First-principles data

[hybrid DFT (HSE06)] orthorhombic La4NiIn3 [No. 25]: V/N = 30.4 Å³ per atom
[hybrid DFT (HSE06)] orthorhombic HfNbSn [No. 42]: V/N = 20.2 Å³ per atom
[DFT (r2SCAN)] monoclinic KAgZn3S2O2 [No. 8]: V/N = 16.9 Å³ per atom
[PET-MAD-S 1.6 (machine-learned potential)] BeHF [I212121], -1% biaxial strain in the (100) plane: V/N = 10.3 Å³ per atom
[hybrid DFT (HSE06)] orthorhombic WPt2Ni [No. 47]: V/N = 14.0 Å³ per atom
[DFT (PBEsol)] tetragonal AlP [No. 87], at 1 GPa: V/N = 16.5 Å³ per atom
[DFT (PBEsol)] tetragonal LaFe2Si2 [No. 139]: V/N = 15.7 Å³ per atom
[WC] monoclinic Ag2Ga2STe3 [No. 5]: V/N = 27.7 Å³ per atom
[hybrid DFT (HSE06)] hexagonal TaRuCo [No. 194], at 3 GPa: V/N = 13.3 Å³ per atom
[r²SCAN+rVV10] rhombohedral GeAs2Te4 [No. 166]: V/N = 27.7 Å³ per atom
[DFT (r2SCAN)] rhombohedral AuSn2Sb [No. 166], +2% biaxial strain in the (0001) plane: V/N = 26.1 Å³ per atom
[optB88-vdW] WVSiN [Pmm2]: V/N = 12.3 Å³ per atom
[rVV10] rhombohedral HfPt2S6 [No. 148]: V/N = 20.8 Å³ per atom
[DFT (PBEsol)] ZrV3B4 [Pmm2]: V/N = 10.0 Å³ per atom
[PET-OMat-S+D3(BJ) (machine-learned potential)] orthorhombic VNO2F6 [No. 65], at 4 GPa: V/N = 11.5 Å³ per atom
[DFT (PBEsol)] hexagonal ZnTe [No. 186], +0.75% biaxial strain in the (10-10) plane: V/N = 28.2 Å³ per atom; vs lab value: unstrained ZnTe (P63mc): volume 27.59 Å³/atom (diffraction)
[DFT (PBEsol)] hexagonal Rh [No. 194]: V/N = 13.5 Å³ per atom; vs lab value: Rh (Fm-3m): volume 13.75 Å³/atom (diffraction)
[DFT (r2SCAN)] rhombohedral Sc2GeSb [No. 166]: V/N = 23.1 Å³ per atom
[PET-OMat-S (machine-learned potential)] orthorhombic Sc2ZrPd2Pt [No. 71]: V/N = 19.1 Å³ per atom
[DFT (r2SCAN)] tetragonal HfZrMoRh [No. 99], at 6 GPa: V/N = 17.3 Å³ per atom
[GFN1-xTB (tight binding)] rhombohedral ordered Ge0.25Si0.75 [No. 148], -0.5% uniaxial strain along [0001]: V/N = 20.7 Å³ per atom
[DFT (r2SCAN)] orthorhombic Ag2HgSnS2Se2 [No. 42], +2.4% biaxial strain in the (001) plane: V/N = 26.7 Å³ per atom
[MACE-MPA-0 (machine-learned potential)] antiperovskite Mn3CuN [No. 221] (remark: not the ground state): V/N = 11.1 Å³ per atom
[DFT (r2SCAN)] rhombohedral KMg2Cd2As3 [No. 166]: V/N = 25.6 Å³ per atom